Cd2Zn2S3Se (P3m1)
functional: HSE06@PBE
calculated smallest direct gap: 1.719 eV

Ruddlesden-Popper HfSr2O4, +1.6% biaxial strain in the (100) plane
functional: HSE06@PBE
calculated smallest direct gap: 5.410 eV

BiInSb4Se6Te3, free-standing 2D crystal
functional: GGA-PBEsol
calculated smallest direct gap: 0.907 eV

orthorhombic Ca2Si (Pnma), -3% uniaxial strain along [010]
functional: HSE06@PBE
calculated smallest direct gap: 0.897 eV
lab value: unstrained Ca2Si (Pnma): band gap = 0.9 eV (298 K, from conductivity slope or optical absorption edge, not stated which)

Mg3SeTe2 (Imm2)
functional: rev-vdW-DF2
calculated smallest direct gap: 2.176 eV

GeSiO4 (Cmmm), +3% biaxial strain in the (001) plane, other dimensions held
functional: GW (G₀W₀@PBEsol)
calculated smallest direct gap: 4.776 eV

4H-ZnS, +3% biaxial strain in the (0001) plane
functional: HSE06@PBE
calculated smallest direct gap: 3.021 eV
lab value: unstrained ZnS (4H, P63mc): band gap = 3.85 eV

ordered Al0.5Ga0.5PS3, free-standing 2D crystal
functional: GGA-PBE
calculated smallest direct gap: 1.466 eV

BiTeI (P21/c), on the lattice of AuTeI
functional: rev-vdW-DF2
calculated smallest direct gap: 0.800 eV
lab value: unstrained BiTeI (P-3m1): band gap = 0.38 eV

SrK4Se2F2 (P4/mmm)
functional: HSE06+D3(BJ)
calculated smallest direct gap: 2.180 eV

delafossite CuYO2 (R-3m), +1% uniaxial strain along [0001], other dimensions held
functional: PBE+U
calculated smallest direct gap: 3.249 eV

Ge2Bi2STe4 (Cm)
functional: HSE06@PBE
calculated smallest direct gap: 0.442 eV

ordered Hf0.25Zr0.75O2 (Amm2), +1% biaxial strain in the (010) plane, other dimensions held
functional: HSE06@PBE
calculated smallest direct gap: 6.218 eV

ordered CsPbCl1.5Br1.5 (P-4m2)
functional: HSE06@PBE
calculated smallest direct gap: 2.510 eV
lab value: CsPbCl1.5Br1.5 (alloy, Pnma): band gap = 2.6 eV (diffuse reflectance)

ordered Ba0.5Sr0.5FCl (Imma), +1% uniaxial strain along [010]
functional: PW91
calculated smallest direct gap: 5.694 eV

ordered Ga0.5Al0.5As (P3m1)
functional: PBE0@PBE
calculated smallest direct gap: 1.893 eV

Ba3B6Ge2O16 (P-1), +2% biaxial strain in the (001) plane
functional: GGA-PBEsol
calculated smallest direct gap: 4.332 eV

MgNa2SiO4 (C2221), on the lattice of Na2CdSiO4
functional: HSE06@PBE
calculated smallest direct gap: 4.902 eV

vacancy-ordered double perovskite SnRb2Br6, -1.5% biaxial strain in the (001) plane
functional: r²SCAN
calculated smallest direct gap: 1.568 eV

YNbO4 (P21/c), +2.4% biaxial strain in the (001) plane
functional: PBE0@PBE
calculated smallest direct gap: 4.846 eV
lab value: unstrained YNbO4 (monoclinic fergusonite, C2/c): band gap = 4.56 eV (powder, 300 K, diffuse reflectance)

HfSnO4 (P-3m1)
functional: HSEsol
calculated smallest direct gap: 3.713 eV

ordered CsCl0.5Br0.5 (P4/mmm), +3.6% biaxial strain in the (001) plane
functional: HSE
calculated smallest direct gap: 5.724 eV

Sn5CdO6 (Cmm2)
functional: HSE
remark: doubtful: the step to a band edge, which was taken from another method's bands, may not hold here
calculated smallest direct gap: 1.237 eV

Al6PAs2Sb3 (P3m1), +0.75% biaxial strain in the (0001) plane
functional: PBE0
calculated smallest direct gap: 1.753 eV

WMoS4 (P-6m2), +3% biaxial strain in the (0001) plane, other dimensions held
functional: PBE+D3(BJ)
calculated smallest direct gap: 1.227 eV
lab value: unstrained WMoS4 (alloy, P63/mmc): smallest direct gap = 1.92 eV (80 K, reflectance)

YBO3 (Pnma), at 3 GPa
functional: PBE+U
calculated smallest direct gap: 4.793 eV

cubic RbPbI3 (Pm-3m), on the lattice of CsPbI3
functional: AM05
calculated smallest direct gap: 1.370 eV

ordered Ge0.125Si0.875C (P3m1)
functional: GGA-PBEsol
calculated smallest direct gap: 3.158 eV

cubic AlSb
functional: HSE
calculated smallest direct gap: 2.281 eV
lab value: smallest direct gap = 2.22 eV

2H-ScCuO2 (P63/mmc), -1.2% biaxial strain in the (10-10) plane
functional: GGA-PBEsol
calculated smallest direct gap: 2.345 eV
lab value: unstrained ScCuO2 (3-layer polytype, R-3m): optical gap = 3.88 eV (powder, UV-vis absorption spectra)

ordered Hf0.75Ti0.25S0.25Se1.75, free-standing 2D crystal, +1% biaxial strain in its plane
functional: GGA-PBE
calculated smallest direct gap: 0.252 eV

cubic SnCsCl3 (Pm-3m)
functional: HSE
calculated smallest direct gap: 1.357 eV
lab value: band gap = 2.83 eV (cubic perovskite, powder, 300 K, UV-visible diffuse reflectance)